With DFT-PBEsol, we obtain for a S substitutional on N (S<sub>N</sub>) (next to 1 Cr and 5 Ti) in CrTi<sub>3</sub>N<sub>4</sub> (P4/mmm) (1 in 16) a N(E) within ~0.4 eV of E<sub>F</sub> of 0.446 states/eV per atom, a spin polarization ratio near the Fermi energy of -0.44 %, a net spin magnetisation per cell of 0.421 Bohr magnetons and a largest on-site spin moment of 2.233 Bohr magnetons.

With DFT (LDA), we obtain for ThGeO4 (I41/amd) an atomic volume of 14.0 A^3/atom. Experimentally, ThGeO4 (I41/amd) has a volume of 14.24 Å³/atom (diffraction).

Calculations on the (100) surface of rutile VO2 (P42/mnm) (4.5 Å film) with DFT (LDA) yield a net spin moment of 0.33 Bohr magnetons per atom.

With DFT-PBEsol, we obtain for Mg4Sn2SiGeN8 (P1) a theoretical density of 4.532 g/cm³, a mean nearest-neighbor separation of 1.925 angstrom, a lattice constant a of 5.545 angstrom, a b of 5.566 angstrom, a c of 6.746 angstrom and an average distance d<sub>avg</sub> from Si to the 4 nearest atoms of 1.786 angstrom.

With DFT (LDA), we obtain for the (001) surface of Ni2CuSn (Cmcm) (6.5 Å film) (remark: doubtful: it includes the strain energy of another functional's geometry) a surface formation energy of 1.63 J/m².

With MACE-MPA-0+D3(BJ) (machine-learned potential), we obtain for a neutral Mo monovacancy (V<sub>Mo</sub>) in ordered W<sub>0.5</sub>Mo<sub>0.5</sub>Se<sub>2</sub> (P-6m2) (24-atom cell, from the pure elements) an E<sub>f</sub> of 3.90 eV.

With hybrid DFT (HSE06), we obtain for TiSnGe4Si2O16 (Pmm2) a calculated E<sub>g</sub> of 3.50 eV.

With DFT-PBE, we obtain for a (100)-oriented ZnMg<sub>5</sub>O<sub>6</sub> surface (C2/m) (6.3 Å film) a CBM depth below vacuum of 2.09 eV.

With HSE06+D3(BJ)-ATM, we obtain for Sr substituting for La in hexagonal La2O3 (P-3m1) (16.7% Sr) a calculated largest gap near E<sub>F</sub> of 5.166 eV, a calculated energy separation between the highest filled and lowest empty states of 0.000 eV, a net spin magnetisation per cell of 1 Bohr magnetons and a largest on-site spin moment of 0.208 Bohr magnetons. In experiments on undoped La2O3 (P-3m1), the band gap is 5.34 eV (optical spectra).

With hybrid DFT (HSE06), we obtain for the (110) surface of tetragonal GeS2 (I-42d) (7.9 Å film) a CBM depth below vacuum of 4.36 eV.

With rev-vdW-DF2, we obtain for a sheet of CrBr3 (R-3) (3 layers) a CBM depth below vacuum of 4.94 eV.

Calculations on a neutral Ga vacancy in a sheet of InGaS2 (36-atom cell) with r2SCAN+D4 (remark: doubtful: the moment doesn't fit the electron count, so bands are partly filled on this k-mesh) yield a calculated largest gap near E<sub>F</sub> of 1.758 eV and a calculated energy separation between the highest filled and lowest empty states of 0.000 eV.

Calculations on cesium hydrogen sulfate (#14) with DFT-PBE yield a calculated largest gap near E<sub>F</sub> of 5.420 eV and a calculated energy separation between the highest filled and lowest empty states of 5.420 eV.

With PBE+D3, we obtain for a (10-10)-oriented AlInS<sub>3</sub> surface (R-3) (5.5 Å film) an ionisation energy of 6.38 eV.

With DFT-PBE, we obtain for α-SnS (Pnma) a lattice constant a of 11.47 angstrom, a b of 4.026 angstrom, a c of 4.424 angstrom, a theoretical density of 4.901 g/cm³, a mean nearest-neighbor separation of 2.651 angstrom and a shortest interatomic distance d<sub>min</sub> of 2.651 angstrom. Experimentally, it has a = 11.201, b = 3.988, c = 4.332 Å (powder XRD, on the paper's own axes) and a density of 5.22 g/cm³ (herzenbergite).

With optB88-vdW, we obtain for a (100)-oriented O'3-NiNaO<sub>2</sub> surface (C2/m) (5.0 Å film) (remark: doubtful: the cells may differ in a second way, such as a distortion that only some of them made, so their differences needn't come from the stated change) an ionisation energy of 6.52 eV.

Calculations on a (010)-oriented ordered ZnS<sub>0.8</sub>Se<sub>0.2</sub> surface (Cm) (7.7 Å film) with DFT-PBEsol yield a CBM depth below vacuum of 3.62 eV.

With DFT (r2SCAN), we obtain for a sheet of NiGa2S4 a largest on-site spin moment of 1.391 Bohr magnetons.

Calculations on In2PSb (R3m) with PET-OMat-S (machine-learned potential) yield a G<sub>H</sub> of 20.62 GPa, a Hill-averaged Young's modulus of 53.43 GPa, a single-crystal elastic constant C11 of 75.36 GPa, a single-crystal elastic constant C12 of 27.68 GPa, a single-crystal elastic constant C13 of 24.89 GPa and a single-crystal elastic constant C33 of 86.52 GPa.

With PW91, we obtain for alpha-AlLiO<sub>2</sub> a calculated smallest direct gap of 6.290 eV.

With Stillinger-Weber (force field), we obtain for ordered Cd<sub>0.2</sub>Hg<sub>0.8</sub>Te (R3m) a lowest q = 0 optical phonon frequency ν<sub>opt</sub> (minus sign if imaginary) of 22.50 1/cm.

Calculations on a (010)-oriented Zn<sub>2</sub>BeS<sub>2</sub>Te surface (Imm2) (5.9 Å film) with DFT-PBEsol (remark: doubtful: it includes the strain energy of another functional's geometry) yield a surface formation energy of 0.63 J/m².

Calculations on a (010)-oriented Ta<sub>2</sub>O<sub>5</sub> surface (Cmmm) (13.1 Å film) with HSE06@PBE yield an ionisation energy of 6.85 eV.

Calculations on a (0001)-oriented Sn surface (P6<sub>3</sub>/mmc) (15.3 Å film, hydrogen-capped) with RPBE yield a WF of 4.34 eV.